Computed values

formula	symmetry	case	method	result	experimental value
C<sub>26</sub>H<sub>8</sub>Br<sub>2</sub>F<sub>14</sub>N<sub>2</sub>O<sub>4</sub>	P-1	-	rVV10	average volume per atom 11.3 Å³/atom	volume 11.57 Å³/atom (100 K, diffraction)
lanthanum yttrium nickel germanide LaYNi<sub>2</sub>Ge<sub>4</sub>	Amm2	biaxially strained by -0.75% in the (001) plane	BLYP	density of states N(E) averaged over approximately E<sub>F</sub> ± 0.2 eV 0.445 states/eV per atom	-
Zr-Co-Ni compound Zr<sub>2</sub>CoNi	Amm2	under uniaxial strain of -2% in the [001] direction	vdW-DF-C09	density of states N(E) averaged over approximately E<sub>F</sub> ± 0.2 eV 0.847 states/eV per atom; ⟨v<sub>F</sub>⟩ 3.061 10⁵ m/s	-
potassium indium iodide KInI<sub>3</sub>	R-3	-	PBEsol	incompressibility 14 GPa	-